With PET-OMat-S (machine-learned potential), we obtain for the barium strontium manganese oxide BaSr2Mn3O9 (space group P-3m1, #164) (remark: not the ground state) a second-order elastic constant C44 of 74.62 GPa, a VRH Poisson's ratio of 0.210, a polycrystalline longitudinal elastic wave velocity vl of 6.254 km s⁻¹, a transverse elastic wave velocity in the polycrystal of 3.788 km s⁻¹ and a Debye temperature (elastic) of 543.0 K.

Calculations on the Fe-Co-Pt-Ni compound FeCo3PtNi3 (space group P4mm, #99) (+2% uniaxial strain along [001]) with EAM (force field) yield an elastic strain energy of 0.931 meV/atom and a uniaxial stress σ (positive in tension) of 1.405 GPa.

With LDA, we obtain for the indium gallium aluminum nitride In2Ga2AlN5 (space group R3m, #160) (+2% uniaxial strain along [11-20]) an elastic strain energy of 3.842 meV/atom and a uniaxial stress σ (positive in tension) of 6.045 GPa.

With LDA, we obtain for the Hf-Ta-Fe compound HfTa2Fe (space group P4/mmm, #123) a cell volume per atom of 16.1 Å^3/atom.

Calculations on B2 ErZn (space group Pm-3m, #221) (-2% uniaxial strain along [110]) with r2SCAN+D4 yield a magnetization M of 1.44 μB/atom.

With MACE-MPA-0 (machine-learned potential), we obtain for MgTiCo6C2 (space group P4/mmm) (-1% uniaxial strain along [100]) an elastic strain energy of 1.037 meV/atom and a uniaxial stress σ (positive in tension) of -3.150 GPa.

With PBEsol, we obtain for the lithium silver oxide LiAg3O2 (space group Ibam, #72) a unit-cell parameter a of 5.920 Å, a b-axis length of 9.801 Å, a unit-cell edge length c of 5.638 Å, a calculated density of 7.361 g cm⁻³, an average nearest-neighbor distance ⟨dNN⟩ of 2.056 Å and a distance from silver to the closest atom in its first coordination shell of 2.103 Å. In experiments on LiAg3O2 (Ibam), a = 5.974, b = 9.945, c = 5.694 Å (diffraction, on the paper's own axes) and the density is 7.04 g/cm³.

Calculations on the cadmium mercury sulfide CdHg4S5 (space group R3m, #160) with Stillinger-Weber (force field) (remark: without LO-TO splitting) yield a highest optical phonon frequency at Γ of 367 1/cm.

With PBE, we obtain for CdMgSSe (space group Pmm2, #25) a calculated density of 3.907 g cm⁻³, an average nearest-neighbor distance ⟨dNN⟩ of 2.535 Å, a unit-cell parameter a of 4.210 Å, a b-axis length of 4.226 Å, a unit-cell edge length c of 5.918 Å and an average nearest-neighbor distance at the 4-coordinate Mg site of 2.536 Å.

With PBE+D3(BJ), we obtain for the tungsten molybdenum selenide W3MoSe12 (space group P4, #75) (at 1 GPa) a calculated band gap of 0.20 eV.

Calculations on the silver copper oxide AgCu3O2 (space group R-3m, #166) with PBEsol yield a second-order elastic constant C13 of 84.54 GPa, a second-order elastic constant C33 of 109.0 GPa, a second-order elastic constant C44 of 6.19 GPa, a VRH Poisson's ratio of 0.442, a polycrystalline longitudinal elastic wave velocity vl of 3.939 km s⁻¹ and a transverse elastic wave velocity in the polycrystal of 1.268 km s⁻¹.

Calculations on the osmium phosphide OsP2 (space group Pnnm, #58) (on the lattice of OsAs2) with PBE yield an average nearest-neighbor distance ⟨dNN⟩ of 2.471 Å and an average nearest-neighbor distance at the 4-coordinate P site of 2.489 Å.

With rev-vdW-DF2, we obtain for 1T-SnSe2 (space group P-3m1) (-3% biaxial strain in the (0001) plane) an elastic strain energy of 16.71 meV/atom and an avg. in-plane stress (+ = tension) of -3.495 GPa.

With r2SCAN+rVV10, we obtain for pyrite-type PdSe2 (-1.5% biaxial strain in the (010) plane) a calculated density of 7.247 g cm⁻³, an average nearest-neighbor distance ⟨dNN⟩ of 2.449 Å, a distance from selenium to the closest atom in its first coordination shell of 2.394 Å, a distance from Se to its farthest first-shell neighbor of 2.723 Å and a strain along the (010) plane normal of 4.186 %. Measurements on unstrained PdSe2 (distorted pyrite-type orthorhombic, Pbca) find a density of 6.77 g/cm³.

With PBEsol, we obtain for Zn2SO (space group Cm) (+3% shear strain between [001] and [100]) a calculated minimum direct energy gap of 1.198 eV.

With r2SCAN, we obtain for LiRhAl2 (space group Fm-3m) an enthalpy of formation of -0.75 eV atom⁻¹.